{"formula": "chalcopyrite CdSiP2", "case": "under biaxial strain of -1.5% in the (001) plane", "xc": "r2SCAN", "atomic volume [Å^3/atom]": 20.9}
{"formula": "In2PbI5Cl", "sg": "P1", "xc": "LDA", "remark": "doubtful: it includes the strain energy of another functional's geometry", "heat of formation [eV/atom]": -0.87}
{"formula": "NaHf2N3", "sg": "P-3m1", "case": "-0.5% biaxial strain in the (0001) plane", "xc": "r2SCAN", "atomic volume [Å^3/atom]": 12.5}
{"formula": "MnCo2Pd", "sg": "P4mm", "case": "pressure: 9 GPa", "xc": "r²SCAN+rVV10", "atomic volume [Å^3/atom]": 12.1}
{"formula": "Sc2Ni2Si", "sg": "Immm", "case": "-0.75% biaxial strain in the (001) plane", "xc": "r2SCAN", "unit-cell edge length a [Å]": 3.880, "lattice parameter b [Å]": 4.933, "lattice constant c [Å]": 7.917, "volumetric mass density [g/cm^3]": 5.159, "mean NN distance [Å]": 2.478, "shortest center-to-vertex distance in the Ni coordination polyhedron [Å]": 2.321}
{"formula": "ZnTiN2", "sg": "I-42d", "case": "+4.5% equibiaxial strain in (001), other strain components zero", "xc": "PBEsol+DMFT", "highest long-lived on-site d-electron moment in the paramagnetic (PM) phase [μB]": 0.000, "largest instantaneous d-electron local moment [μB]": 1.353}
{"formula": "Ni2AuAg", "sg": "Fm-3m", "case": "using the Ni2AuSn cell parameters", "xc": "AM05", "lowest q = 0 optical phonon frequency ν_opt (minus sign if imaginary) [cm-1]": 121.5}
{"formula": "TaMoS3Te", "sg": "P3m1", "case": "under biaxial strain of +2% in the (0001) plane", "xc": "r²SCAN+D3(BJ)", "remark": "doubtful: two programs disagree under rVV10", "mean density of states in a window of roughly ±0.2 eV centred on EF [states/eV per atom]": 0.234}
{"formula": "HfZrS3Te", "sg": "Cm", "case": "under biaxial strain of -0.75% in the (100) plane", "xc": "rVV10", "remark": "without LO-TO splitting", "highest optical phonon frequency at Γ [cm-1]": 300}
{"formula": "Ba2NCl", "sg": "R-3m", "xc": "PBEsol", "lowest q = 0 optical phonon frequency ν_opt (minus sign if imaginary) [cm-1]": 65.86}
{"formula": "MgZnSe2", "sg": "Pmc21", "xc": "PBEsol", "static k value": 8.6}
{"formula": "CaPd2Sn", "sg": "R-3m", "xc": "WC", "calculated energy gap [eV]": 0.00}
{"formula": "TiHfN2", "sg": "R-3m", "xc": "PBEsol", "atomic volume [Å^3/atom]": 10.4}
{"formula": "wurtzite MgSe", "sg": "P63mc", "case": "under biaxial strain of -1% in the (0001) plane", "xc": "rMGGAC", "calculated smallest valence-to-conduction band gap at the same k-point [eV]": 4.271, "experiment": "unstrained MgSe (zinc blende, F-43m): band gap = 4.05 eV (300 K)"}
{"formula": "TaW3Mo4", "sg": "Pmmm", "xc": "PBEsol", "modulus of rigidity (Hill average) [GPa]": 134.3, "aggregate Young's modulus Y (VRH) [GPa]": 348.8, "Poisson's ratio (Voigt–Reuss–Hill average)": 0.299, "longitudinal sound velocity vl (polycrystalline) [km/s]": 5.629, "transverse acoustic velocity vT in polycrystalline form [km/s]": 3.016, "ΘD (elastic) [K]": 400.5}
{"formula": "MgTiRhAl", "sg": "F-43m", "xc": "PBEsol", "C44 [GPa]": 104.0, "Poisson's ratio (Voigt–Reuss–Hill average)": 0.300, "longitudinal sound velocity vl (polycrystalline) [km/s]": 6.341, "transverse acoustic velocity vT in polycrystalline form [km/s]": 3.390, "ΘD (elastic) [K]": 458.0}
{"formula": "Ca3Cd2Al", "sg": "P4/mmm", "case": "using the Ca3Mg2Al cell parameters", "xc": "BEEF-vdW", "mean density of states in a window of roughly ±0.2 eV centred on EF [states/eV per atom]": 0.626}
{"formula": "LaNi4Ge", "sg": "Cmmm", "xc": "HSE06", "heat of formation [eV/atom]": -0.44}
{"formula": "Sr2LaYAg2Se6", "sg": "Cm", "xc": "SevenNet-l3i5 (machine-learned potential)", "remark": "without LO-TO splitting", "highest optical phonon frequency at Γ [cm-1]": 180}
{"formula": "rock-salt BaTe", "sg": "Fm-3m", "xc": "PET-OMat-S (machine-learned potential)", "atomic volume [Å^3/atom]": 44.6, "experiment": "volume = 42.62 Å³/atom (diffraction)"}
{"formula": "Ru2Co2Ni", "sg": "P2/m", "case": "under biaxial strain of -2% in the (001) plane", "xc": "HSE06", "mean density of states in a window of roughly ±0.2 eV centred on EF [states/eV per atom]": 0.421, "spin polarization near EF [%]": 0.27, "largest atomic spin magnetic moment [μB]": 2.261}
{"formula": "MgCuAl", "sg": "Imma", "case": "pressure: 10 GPa", "xc": "PBEsol", "mean density of states in a window of roughly ±0.2 eV centred on EF [states/eV per atom]": 0.211}
{"formula": "beta-Nb2C", "sg": "P-31m", "xc": "LDA", "atomic volume [Å^3/atom]": 13.6}
{"formula": "Zr2NbN3", "sg": "P-3m1", "xc": "WC", "calculated energy gap [eV]": 0.00}
{"formula": "MgZnS2", "sg": "R3m", "case": "-4.5% biaxial strain in the (0001) plane, other dimensions held", "xc": "AM05", "energy relative to the unstrained structure [meV per atom]": 45.05, "average in-plane stress (σxx + σyy)/2 (tensile > 0) [GPa]": -8.174}
{"formula": "Ba3CaTe4", "sg": "Cmmm", "case": "under biaxial strain of -1% in the (001) plane", "xc": "PBEsol", "energy relative to the unstrained structure [meV per atom]": 1.568, "average in-plane stress (σxx + σyy)/2 (tensile > 0) [GPa]": -0.651}
{"formula": "Hf2Ti2SSe7", "sg": "P3m1", "case": "+2% equibiaxial strain in (0001), other strain components zero", "xc": "r²SCAN+D3(BJ)", "remark": "without LO-TO splitting", "highest optical phonon frequency at Γ [cm-1]": 309}
{"formula": "BaPbHf2O6", "sg": "Imm2", "xc": "PBEsol", "remark": "without LO-TO splitting", "highest optical phonon frequency at Γ [cm-1]": 806}
{"formula": "Ag2Rh5", "sg": "I4/mmm", "case": "uniaxially strained by +2% along [001]", "xc": "r2SCAN", "atomic volume [Å^3/atom]": 14.8}
{"formula": "LiSr2AgO4", "sg": "P4/mmm", "case": "[001] axis strained by +3%, remaining dimensions unchanged", "xc": "rVV10", "calculated smallest valence-to-conduction band gap at the same k-point [eV]": 0.632}
{"formula": "CuGaTeS", "sg": "Cc", "xc": "HSE12s", "calculated energy gap [eV]": 1.87}
{"formula": "Ir3Pb2Al", "sg": "P4/mmm", "case": "using the Ir3Ga2Al cell parameters", "xc": "PBEsol", "mean density of states in a window of roughly ±0.2 eV centred on EF [states/eV per atom]": 0.764}